NbH (I4/mmm) was studied in DFT-r2SCAN (remark: without LO-TO splitting), where its highest-frequency Γ mode without LO–TO splitting equals 1699 cm-1.

HfWN2 (P-6) was studied in PET-OMat-S (machine-learned potential) (remark: without LO-TO splitting), where its highest-frequency Γ mode without LO–TO splitting equals 678 cm-1.

Within DFT-PBEsol, Ag2HgBi (F-43m) (remark: without LO-TO splitting) is found to have a highest-frequency Γ mode without LO–TO splitting of 78 cm-1.

Within rigid-ion Morse (force field), BaSc2Si2O8 (P-3c1) (remark: doubtful: it relaxed to a cell whose proportions differ from the given one's by over 8%; without LO-TO splitting) is found to have a highest-frequency Γ mode without LO–TO splitting of 1014 cm-1.

Within DFT-PBE, Sc2InGaO6 (P-3m1) (remark: without LO-TO splitting) is found to have a highest-frequency Γ mode without LO–TO splitting of 626 cm-1.

MgZnSe2 (R3m) was studied in PET-OMat-S+D3(BJ) (machine-learned potential) (remark: without LO-TO splitting), where its highest-frequency Γ mode without LO–TO splitting equals 300 cm-1.

Y2Pt2AsSb (R3m) was studied in MACE-MPA-0 (machine-learned potential) (remark: without LO-TO splitting), where its highest-frequency Γ mode without LO–TO splitting equals 178 cm-1.

Within DFT-PBE, willemite-II Si3N4 (-1% equibiaxial strain in (111)) (remark: without LO-TO splitting) is found to have a highest-frequency Γ mode without LO–TO splitting of 927 cm-1. Experimentally, unstrained Si3N4 (P63/m) has a highest zone-centre phonon of 1047 cm⁻¹ (Raman).

Sc2GaAlO6 (R3) was studied in DFT-PBEsol (remark: without LO-TO splitting), where its highest-frequency Γ mode without LO–TO splitting equals 674 cm-1.

Within PET-OMat-S (machine-learned potential), Fe3CoPt4Mn4 (Pmm2) (remark: without LO-TO splitting) is found to have a highest-frequency Γ mode without LO–TO splitting of 255 cm-1.

Within PBE+D3(BJ), 4H-ZnS (P6_3mc) (-0.75% equibiaxial strain in (0001)) (remark: without LO-TO splitting) is found to have a highest-frequency Γ mode without LO–TO splitting of 350 cm-1. Experimentally, unstrained ZnS (F-43m) has a highest zone-centre phonon of 277 cm⁻¹ (Raman scattering at room temperature).

Within DFT-PBEsol, antifluorite Rb2O (remark: without LO-TO splitting) is found to have a highest-frequency Γ mode without LO–TO splitting of 176 cm-1.